Compound & Symmetry & System & Functional & Remark & Result & experiment \\
\hline
hexagonal AlFeSm₃S₇(101̄0) surface & P6₃ & - & r2SCAN meta-GGA & - & specific surface energy 0.64 J/m² & - \\
orthorhombic ZrSc₂N₃ & Immm & - & r2SCAN meta-GGA & - & D_calc 5.33 g/cm³; energy above the convex hull of competing phases -1 meV atom⁻¹; cohesive energy (E_coh) 6.83 eV/atom; DOS at the Fermi level 0.19 per eV per atom & - \\
rhombohedral SnGe₃Te₄ & R3m & - & r2SCAN+rVV10 & - & shear modulus G 24 GPa; Young's modulus of elasticity 59 GPa & SnGe3Te4 (alloy, R3m): shear modulus = 16.5 GPa (resonant ultrasound spectroscopy at room temperature), Young's modulus = 42.9 GPa (resonant ultrasound spectroscopy at room temperature) \\
Li2MgGeO4 & Pc & - & r2SCAN meta-GGA & - & net spin moment 0.00 Bohr magnetons per atom & - \\
orthorhombic CoNd₃P₂ & Pnma & - & r2SCAN meta-GGA & 4f moments left out & net spin moment 0.00 Bohr magnetons per atom & - \\
Ba2P7Br & P21/m & - & r2SCAN meta-GGA & - & net spin moment 0.00 Bohr magnetons per atom & - \\
orthorhombic Al₂BeSiN₄ & Pmn2₁ & - & G0W0 from r2SCAN & - & offset of the lowest direct bandgap above the fundamental bandgap in one-shot GW before excitonic corrections 0.04 eV & - \\
FeNi4 & I4/m & - & r2SCAN meta-GGA & - & site magnetic moment (max.) 3.09 Bohr magnetons; saturation magnetization 1.26 T; absolute DOS spin polarization at E_F 72 %; min(E_non-FM) − E_FM 70 meV per magnetic atom & FeNi4 (Fm-3m): saturation magnetisation = 1.06 T \\
orthorhombic SrP₂(100) surface & Pna2₁ & - & r2SCAN meta-GGA & - & specific surface energy 0.33 J/m² & - \\
monoclinic InMg₂AgSe₄ & Cm & - & r2SCAN+rVV10 & - & net spin moment 0.00 Bohr magnetons per atom & - \\
monoclinic NiHf₂As(111) surface & P2₁/m & without spin polarization & r2SCAN meta-GGA & - & vacuum work function 3.90 eV & - \\
orthorhombic CdNdCsTe₃ & Cmcm & - & r2SCAN+rVV10 & 4f moments left out & net spin moment 0.00 Bohr magnetons per atom & - \\